HSE06+BSE gives tetragonal NaHS [P4/nmm] a binding energy E_b of the lowest-energy direct exciton of 0.996 eV, a lowest bright exciton energy of 3.335 eV, a threshold energy for strong absorption (10 per micrometer) of 3.192 eV, a reflectivity R(λ = 589 nm) of 10.90 % and a n at 589 nm of 1.985. r2SCAN gives tetragonal FePt2Ni [I4/mmm] a theoretical band gap E_g of 0.00 eV. PBEsol predicts that tetragonal Al2RuCu2 [I4/mmm] has a volume of 12.7 Å³ per atom. TASK predicts that hexagonal SiO2 [P6_322] (-1.6% uniaxial strain along [0001]) has an electron effective mass m* of 0.60 m_e. In experiments on SiO2 (amorphous), the electron mass is 0.5 m_e (film, tunnelling effective mass, thermally grown thin oxide, Fowler-Nordheim tunnelling). SOGGA11 predicts that rhombohedral CoGaB2O6 [R-3] (spins ferromagnetic) has a net magnetic moment μ of 0.40 Bohr magnetons per atom. MACE-MPA-0 (machine-learned potential) gives BN [R3m] a volume of 5.9 Å³ per atom. As measured, BN (F-43m) has a volume of 5.91 Å³/atom (diffraction). SevenNet-0+D3(BJ) (machine-learned potential) gives tetragonal BeCdGeO4 [I-4] a lowest zone-center optical phonon frequency (negative if imaginary) of 108.4 cm⁻¹. MACE-MPA-0 (machine-learned potential) predicts that rhombohedral CrGaF6 [R-3] has an elastic modulus C44 of 64.73 GPa, a ν_VRH of 0.056, a longitudinal sound velocity v_l (polycrystalline) of 5.113 km s⁻¹, a shear sound speed (polycrystalline) of 3.507 km s⁻¹ and a Debye temperature Θ_D from the average sound velocity of 484.2 K. HSEsol predicts that monoclinic C24H14N2O2S2 [P2_1/c] (remark: doubtful) has an orientationally averaged effective hole mass (harmonic average) of 3.986 m_e. PBEsol predicts that HfZr2CoNi2Al3 [Amm2] (+2% biaxial strain in the (001) plane) has a volume of 15.7 Å³ per atom. HSE06 gives Cu2HgSnTe4 [C2] a theoretical band gap E_g of 0.54 eV. PBEsol gives cubic ScNi4Co [F-43m] an average DOS within approximately ±0.2 eV of the Fermi level of 1.591 states/eV per atom, a DOS spin polarization near E_F of -60.23 % and a largest on-site spin moment of 1.727 μ_B. evGW0@r²SCAN gives tetragonal Sc2GaAlN4 [I-4] a theoretical min. direct gap of 4.329 eV. LDA predicts that tetragonal RhPtCuAl6 [P4mm] (remark: doubtful: it includes the strain energy of another functional's geometry) has a formation energy of -0.45 eV/atom. PET-OMat-S (machine-learned potential) gives Sc8Fe3RuPd4 [I4/mmm] (+1% uniaxial strain along [001]) an elastic strain energy of 0.508 meV/atom and a longitudinal stress in uniaxial tension (+) or compression (−) of 0.956 GPa. optB88-vdW gives tetragonal CrPt4 [I4/m] (remark: not the ground state) a net magnetic moment μ of 0.34 Bohr magnetons per atom. r2SCAN predicts that orthorhombic ordered Sn0.5Si0.5Pb3 [Amm2] has a volume of 29.9 Å³ per atom. PBEsol predicts that tetragonal SiTa [I-4m2] has a volume of 16.5 Å³ per atom. r2SCAN predicts that cubic Sr2AlNbO6 [Fm-3m] (+3.6% uniaxial strain along [111]) has an electron effective mass m* of 0.96 m_e. r2SCAN gives tetragonal FeCo3Al2 [P4/mmm] (+1% uniaxial strain along [001], other dimensions held) an average DOS within approximately ±0.2 eV of the Fermi level of 0.258 states/eV per atom, a DOS spin polarization near E_F of 12.82 % and a largest on-site spin moment of 3.130 μ_B. SevenNet-l3i5 (machine-learned potential) gives tetragonal RuMn2Al3 [P4/mmm] a formation energy of -0.44 eV/atom. GAM gives trigonal Hg3SSe2 [P3m1] (-2% uniaxial strain along [0001]) a volume of 31.0 Å³ per atom. HSE06@PBE predicts that chalcopyrite BeSiN2 [I-42d] has a theoretical band gap E_g of 4.92 eV. r²SCAN+SOC predicts that Ba2ZnSn [Imm2] (remark: doubtful) has an average DOS within approximately ±0.2 eV of the Fermi level of 0.729 states/eV per atom.